Calculated properties

r2SCAN meta-GGA predicts that 4H-Ge (P63/mmc) has a cell volume per atom of 23 A^3/atom. In the lab, Ge (Fd-3m) shows a volume of 22.64 Å³/atom (298 K, diffraction).
DFT (PBE) predicts that TaVS5 (tantalum vanadium sulfide) (I4mm) has a cell volume per atom of 32 A^3/atom.
PET-OMAD-S (machine-learned potential) gives Cd3Se2S (Imm2) a cell volume per atom of 27 A^3/atom.
Stillinger-Weber (force field) gives Cd4SSe3 (Cm) a cell volume per atom of 27 A^3/atom.
DFT (PBE) gives TaW4 (C2/m) (-1.2% biaxial strain in the (001) plane) a cell volume per atom of 16 A^3/atom.
CHGNet 0.3.0 (machine-learned potential) gives La2RuAlO6 (lanthanum ruthenium aluminum oxide) (P4/mmm) (external pressure of 3 GPa) a cell volume per atom of 12 A^3/atom.
r2SCAN meta-GGA gives NaBa3N (P63/mmc) a cell volume per atom of 44 A^3/atom.
r2SCAN meta-GGA gives intermetallic RhCo (P-3m1) a cell volume per atom of 13 A^3/atom.
DFT (PBEsol) gives Sc3Ga3WO12 (scandium gallium tungsten oxide) (R3) a cell volume per atom of 11 A^3/atom.
DFT (PBEsol) gives silver tellurite (C2/m) ([100] axis strained uniaxially by -3%) a cell volume per atom of 18 A^3/atom. In experiments on unstrained Ag2TeO3 (P21/c), the volume is 15.13 Å³/atom (diffraction).
rSCAN predicts that TiWAs2 (titanium tungsten arsenide) (Imm2) (ε_biax = +1% in the (010) plane) has a cell volume per atom of 17 A^3/atom.
PET-MAD-S 1.6 (machine-learned potential) predicts that Li2Na2Se3Te (P3m1) has a cell volume per atom of 24 A^3/atom.
DFT (PBEsol) predicts that CuZnO2 (copper zinc oxide) (R3m) has a cell volume per atom of 11 A^3/atom.
PBE+D3(BJ) gives Cl2P2PtZr (Pm) ([100] axis strained uniaxially by +1%) a cell volume per atom of 21 A^3/atom.
PET-OMAD-S (machine-learned potential) gives Pt2Ge (platinum germanide) (P6_3/mmc) (external pressure of 10 GPa) a cell volume per atom of 14 A^3/atom.
SevenNet-l3i5 (machine-learned potential) predicts that Ga2AlSb3 (gallium aluminum antimonide) (I-4m2) has a cell volume per atom of 30 A^3/atom.